Calculated properties

DFT (PBEsol) predicts that CsLi2Sb in Pmmn has a Hill shear modulus of 10.35 GPa, an aggregate Young's modulus Y (VRH) of 25.78 GPa, a Hill-averaged Poisson ratio of 0.245, a vL (polycrystal) of 2.909 km s⁻¹ and a transverse acoustic velocity vT in polycrystalline form of 1.691 km s⁻¹.
DFT (r2SCAN) predicts that Ruddlesden–Popper O10Sr4Ti3 ((001)-plane biaxial strain: -0.5%) has a static εr of 169.0. Experiment gives unstrained O10Sr4Ti3 (I4/mmm) a static permittivity of 76 (ceramic, microwave frequency).
MACE-MPA-0+D3(BJ) (machine-learned potential) predicts that 2H-CuAlO2 in P63/mmc (-3.6% biaxial strain in the (11-20) plane) has a volume of 9.6 Å³/atom. When unstrained CuAlO2 (P63/mmc) is measured, the volume is 9.99 Å³/atom (diffraction).
r2SCAN+SOC predicts that C2Ge2Si3 in R3m (at 6 gigapascals) has a N(E) within ~0.4 eV of EF of 0.140 states/eV per atom.
SOGGA11 predicts that AsCu4 in I4/m (under uniaxial strain of +2.4% in the [110] direction, other dimensions fixed) has a N(E) within ~0.2 eV of EF of 0.337 states/eV per atom, a strain-induced change in total energy of 2.581 meV per atom and a longitudinal stress in uniaxial tension (+) or compression (−) of 3.614 GPa.
DFT-LDA predicts that AuHf2Mo in P4/mmm has a lowest zone-centre optic mode frequency (negative when imaginary) of 85.19 cm-1.
DFT (PBEsol) predicts that CsRbK2I4 in P2/m (at 4 GPa) has an average ε∞ of 3.345 and a static refractive index n(0) averaged over directions of 1.829.
PET-OMat-S (machine-learned potential) gives Cu2Ni4Sn3Sb3 in R32 a bulk elastic modulus of 104 GPa.